Task: estimate the DFT (PBEsol) result for C1 Ge2 La1 Mo2 (space group P4/mmm).
Answer: formation energy from the elements -0.48 eV atom⁻¹

Q: What does r2SCAN meta-GGA give for Cs1 H4 Pd1 Rb1 (space group Pmmm)?
A: The formation energy from the elements is -0.33 eV atom⁻¹.

Q: What does r2SCAN+rVV10 give for Ir3 Ta1 (space group P63/mmc)?
A: The formation energy from the elements is -0.73 eV atom⁻¹.

Task: estimate the r2SCAN meta-GGA result for Ba1 Ni1 Zn1 (space group P-6m2).
Answer: formation energy from the elements -0.06 eV atom⁻¹

Q: What does SevenNet-l3i5 (machine-learned potential) give for As5 B2 In3 (space group R3m)?
A: The formation energy from the elements is 0.16 eV atom⁻¹.

Q: What does TM give for Hf3 Mo1 Ru2 (space group P4/mmm)?
A: The formation energy from the elements is -0.54 eV atom⁻¹.

Q: What does r2SCAN+rVV10 give for Br2 Cl2 In2 Sn1 (space group C2/m)?
A: The formation energy from the elements is -0.98 eV atom⁻¹.

Q: What does optPBE-vdW give for SrAgAuGe2 (space group I-4m2)?
A: The formation energy from the elements is -0.43 eV atom⁻¹.

Q: What does vdW-DF3-opt2 give for N1 P1 Y10 (space group P2/m)?
A: The formation energy from the elements is -0.52 eV atom⁻¹.

Task: estimate the HSE06 hybrid DFT result for Cr3 Mn1 Ta2 (space group R-3m).
Answer: formation energy from the elements 0.74 eV atom⁻¹

Task: estimate the DFT-LDA result for Al1 Ga1 In2 S1 Se3 (space group Cm) (remark: doubtful: it includes the strain energy of another functional's geometry).
Answer: formation energy from the elements -0.59 eV atom⁻¹

Q: What does HSE06 hybrid DFT give for In1 Pt2 Si1 Sr2 (space group P4mm)?
A: The formation energy from the elements is -0.74 eV atom⁻¹.

Q: What does BEEF-vdW give for Ba4 Cd3 Pt4 Zn1 (space group Imm2)?
A: The formation energy from the elements is -0.67 eV atom⁻¹.

Task: estimate the SevenNet-l3i5+D3(BJ) (machine-learned potential) result for magnesium tin nitride (MgSnN2) (space group Cm).
Answer: formation energy from the elements -0.46 eV atom⁻¹

Task: estimate the DFT-LDA result for Te1 Ti3 (space group Pm-3m).
Answer: formation energy from the elements -0.37 eV atom⁻¹

Q: What does r2SCAN-L give for Ca1 Ga2 Pd1 Pt1 (space group I-4m2) (remark: doubtful: it includes the strain energy of another functional's geometry)?
A: The formation energy from the elements is -0.78 eV atom⁻¹.

Task: estimate the OFR2 result for Au3 Pd1 (space group I4/mmm).
Answer: formation energy from the elements -0.08 eV atom⁻¹
In experiments on Au3 Pd1 (alloy, Fm-3m), the formation enthalpy is -32 kJ/mol, or -0.082 eV/atom (298 K, direct reaction calorimetry).

Task: estimate the PET-OMAD-S (machine-learned potential) result for Ba1 Ga1 Zn3 (space group I4mm).
Answer: formation energy from the elements -0.26 eV atom⁻¹

Q: What does DFT-LDA give for Heusler TiPd2Sn (space group Fm-3m)?
A: The formation energy from the elements is -0.65 eV atom⁻¹.

Task: estimate the DFT-LDA result for Ca3 Pb1 Pd6 Sn2 (space group C2/m) (remark: doubtful: it includes the strain energy of another functional's geometry).
Answer: formation energy from the elements -0.67 eV atom⁻¹

Task: estimate the BEEF-vdW result for Ge2 O3 S1 (space group Cm).
Answer: formation energy from the elements -1.08 eV atom⁻¹

Q: What does AM05 give for Cd6 Mg1 S7 (space group R3m) (remark: doubtful: it includes the strain energy of another functional's geometry)?
A: The formation energy from the elements is -0.68 eV atom⁻¹.

Task: estimate the r2SCAN meta-GGA result for Mg1 Sb2 (space group Immm).
Answer: formation energy from the elements -0.12 eV atom⁻¹

Task: estimate the DFT-LDA result for Mg1 Sr1 Zn1 (space group P4/nmm).
Answer: formation energy from the elements -0.14 eV atom⁻¹